Calculated properties

## ZrRuSi2 (Pmc21), (010) surface, 21.2 Å film
DFT (PBE) results
remark: doubtful: it includes the strain energy of another functional's geometry
surface energy γ: 2.48 J/m²

## LaYNb₂O₈ (C2, #5), titanium substituting for niobium (Ti_Nb) (site 2 of 2), 1 out of 4
DFT-LDA results
substitution energy E_sub: 1.74 eV

## InGa₂P₂As (I4̄m2, #119), tellurium substituting for arsenic (Te_As), 1 out of 5
PBEsol+D3(BJ) results
calculated width of the largest electronic gap close to E_F: 0.379 eV
calculated energy separation between the highest filled and lowest empty states: 0.000 eV

## BaAl₄, (100) film, around 9 angstroms thick, outermost aluminum swapped out for lead
revPBE results
work function: 3.27 eV

## ilmenite-type nickel titanium trioxide
DFT (PBE) results
largest local magnetic moment (spin contribution): 1.527 Bohr magnetons
experiment: ordered moment = 2.25 μB (for Ni)

## BaSiN2 (Cmce)
PET-MAD-S 1.6 (machine-learned potential) results
atomic volume: 15.2 Å³ per atom
experiment: volume = 15.09 Å³/atom (150 K, diffraction)

## L21 LaCu₂In, (110) facet, slab thickness = 7.2 Å
PBE+D4 results
work function: 3.14 eV

## MgSnN₂ (magnesium tin nitride) (R3m, #160), carbon substituting for nitrogen (C_N) (next to 3 Mg and 1 Sn), 1 out of 14
PBE+D3 results
cell spin magnetic moment: 1.074 Bohr magnetons
largest local magnetic moment (spin contribution): 0.694 Bohr magnetons

## delta-molybdenum mononitride (P6₃mc, #186), vanadium substituting for molybdenum (site 2 of 2), 1 out of 16
PET-OMAD-S (machine-learned potential) results
substitution energy E_sub: -1.26 eV

## Ga2AlInSb4 (Pm)
DFT (PBE) results
atomic volume: 31.7 Å³ per atom

## InGaSb2 (Pmn21)
r2SCAN+D4 results
remark: doubtful: it includes the strain energy of another functional's geometry
enthalpy of formation: -0.18 eV/atom

## In₅GaAs₆ (P4̄m2, #115), zinc substituting for gallium (Zn_Ga), 1 out of 4
r2SCAN meta-GGA results
calculated energy separation between the highest filled and lowest empty states: 0.000 eV

## AlNbO₄ (aluminum orthoniobate) (Pbcn, #60), nitrogen substituting for oxygen (N_O) (next to 1 Al and 2 Nb), 1 out of 32
DFT (PBEsol) results
cell spin magnetic moment: 1 Bohr magnetons
largest local magnetic moment (spin contribution): 0.547 Bohr magnetons

## TaNbP2 (Pc)
PET-OMat-S (machine-learned potential) results
atomic volume: 16.0 Å³ per atom

## TiNiCu (I4mm, #107), (110) facet, slab thickness = 6.6 Å
DFT (PBEsol) results
remark: doubtful: it includes the strain energy of another functional's geometry
surface energy γ: 1.98 J/m²

## rock-salt baria (Fm3̄m, #225), (001) facet, slab thickness = 8.2 Å
SCAN results
remark: doubtful: it includes the strain energy of another functional's geometry
surface energy γ: 0.45 J/m²

## MgZnO₂ (P4/mmm, #123)
PBE0@PBE results
calculated band gap: 3.98 eV
experiment: Mg0.5Zn0.5O (alloy): band gap = 4.5 eV (film)

## Cs2ScInF6 (Fm-3m)
SevenNet-0 (machine-learned potential) results
bulk elastic modulus: 36 GPa

## Cd₂HgS₂Se (P3m1, #156), (112̄0) facet, slab thickness = 6.4 Å
RPBE results
remark: doubtful: it includes the strain energy of another functional's geometry
surface energy γ: 0.28 J/m²

## TiSiC2 (P3m1), As substituting for C (site 4 of 6), 1 in 18
DFT (PBE) results
remark: doubtful: the moment doesn't fit the electron count, so bands are partly filled on this k-mesh
cell spin magnetic moment: 0.871 Bohr magnetons
largest local magnetic moment (spin contribution): 0.135 Bohr magnetons

## Ag₂Cr₃Se₄S₂Te (P3, #143)
DFT (PBEsol) results
enthalpy of formation: -0.36 eV/atom

## AlGaP₂Se₈ (C2, #5), chlorine substituting for selenium (Cl_Se) (site 3 of 4), Cl doping level: 12.5%
PBE+D3(BJ) results
cell spin magnetic moment: 1 Bohr magnetons
largest local magnetic moment (spin contribution): 0.137 Bohr magnetons

## Ga₂Al₅As₇ (P1, #1)
HSE06 hybrid DFT results
calculated width of the largest electronic gap close to E_F: 2.171 eV
calculated energy separation between the highest filled and lowest empty states: 2.171 eV

## CuPt-ordered InGaAs₂ (R3m, #160), neutral arsenic monovacancy (V_As) (next to 1 Ga and 3 In), 28-atom supercell, elemental reference states
DFT (PBE) results
remark: doubtful: it includes the strain energy of another functional's geometry
formation energy E_f: 1.62 eV

## Zn2ScGa3O8 (R-3m)
HSEsol results
calculated band gap: 4.04 eV

## PbCdS₂ (R3̄m, #166), (101̄0) facet, slab thickness = 6.9 Å
DFT (PBEsol) results
mean NN distance: 2.577 angstrom
geometric slab thickness excluding atomic radii: 6.549 angstrom
shortest interatomic distance: 2.473 angstrom

## NiSi (nickel monosilicide) (Pmmn, #59), (010) facet, slab thickness = 6.5 Å
PW91 results
DOS(E_F): 0.328 states/eV per atom

## 2H-WSSe (P63mc), sheet, 3 layers
rev-vdW-DF2 results
remark: doubtful
ionization potential: 3.98 eV

## HfZrCN (P3m1)
DFT (PBE) results
atomic volume: 12.4 Å³ per atom

## GaB₂As₃ (P3m1, #156)
PBE0 results
calculated width of the largest electronic gap close to E_F: 1.613 eV
calculated energy separation between the highest filled and lowest empty states: 1.613 eV

## K₄AgAuBiSb (Cm, #8)
PET-OMat-S+D3(BJ) (machine-learned potential) results
atomic volume: 33.3 Å³ per atom

## MgZnCl₄ (C2/m, #12), sheet, thickness 1 layer
PBE+D3(BJ) results
calculated band gap: 4.58 eV